DFT results

## Sr2PbTi3O9 (P4/mmm), at 4 GPa
LAK results
computed band gap E_g: 2.5 eV

## Fe12Pt3Pd (I4/mmm)
PBEsol results
computed band gap E_g: 0.0 eV

## GeSb2SeTe3, sheet, +1% uniaxial strain along a shortest lattice vector
HSE06 results
remark: doubtful: the step to a band edge, which was taken from another method's bands, may not hold here
computed band gap E_g: 0.5 eV

## CdGeCl6, two-dimensional (2D) nanosheet
PBEsol results
computed band gap E_g: 2.7 eV

## La2YLuO6 (P3m1), -1% biaxial strain in the (0001) plane
PBEsol results
computed band gap E_g: 3.4 eV

## BaCdFeH6 (F-43m)
GW (G0W0 from PBE) results
computed band gap E_g: 1.9 eV

## Pb3ZrTi2O9 (Cmmm), at 5 GPa
HSE06 results
computed band gap E_g: 3.2 eV

## 4H-SiC, at 12 GPa
WC results
computed band gap E_g: 2.2 eV
expt.: SiC (4H, P63mc) at ambient pressure: band gap 3.2 eV (300 K)

## PbSn3S4 (R-3m)
HSE06 results
remark: doubtful: the step to a band edge, which was taken from another method's bands, may not hold here
computed band gap E_g: 0.0 eV

## GaN (P63/mmc)
PBE0@PBE results
computed band gap E_g: 3.2 eV
expt.: GaN (phase not stated): band gap 3.4 eV (direct, approximate)

## ordered Ba0.5Ca0.5HfO3 (P4/mmm)
r2SCAN results
computed band gap E_g: 4.1 eV

## VBiAl2O6 (R3), on the lattice of ScBiAl2O6
LDA results
computed band gap E_g: 0.0 eV

## AlTaSe2Te2, two-dimensional (2D) nanosheet
optB88-vdW results
computed band gap E_g: 0.0 eV

## Janus SnSSe, +1.5% biaxial strain in the (0001) plane
MS2 results
computed band gap E_g: 0.9 eV
expt.: SnSSe (alloy, P-3m1): band gap 1.59 eV (nanostructure, diffuse reflectance)

## In2AlBSb4 (Cm)
mBJ results
computed band gap E_g: 0.0 eV

## NiAl9 (P-6m2)
r2SCAN results
computed band gap E_g: 0.0 eV

## wurtzite CdS
HSE06@PBE results
computed band gap E_g: 2.1 eV
expt.: band gap 2.42 eV (hexagonal)

## TiSiO4 (P21)
r2SCAN0 results
computed band gap E_g: 7.0 eV

## ordered Mg0.5Zn0.5O (Amm2)
PBEsol results
computed band gap E_g: 1.8 eV
expt.: Mg0.5Zn0.5O (alloy): band gap 4.5 eV (film)

## Zn3S2Se (Imm2), -2% biaxial strain in the (010) plane
GLLB-SC results
computed band gap E_g: 3.1 eV

## Ga2AlN3 (P3m1), at 6 GPa
HSE06@PBE results
computed band gap E_g: 3.9 eV
expt.: Ga2AlN3 (alloy, P63mc): band gap 4.09 eV (film, photoluminescence peak)

## Hf3Ti3N4 (R32)
PBEsol results
computed band gap E_g: 0.0 eV

## ordered Sn0.5Si0.5O2 (Cmmm), +1.6% biaxial strain in the (001) plane
LDA results
computed band gap E_g: 1.7 eV

## HfOSe (F-43m)
PBEsol results
computed band gap E_g: 0.9 eV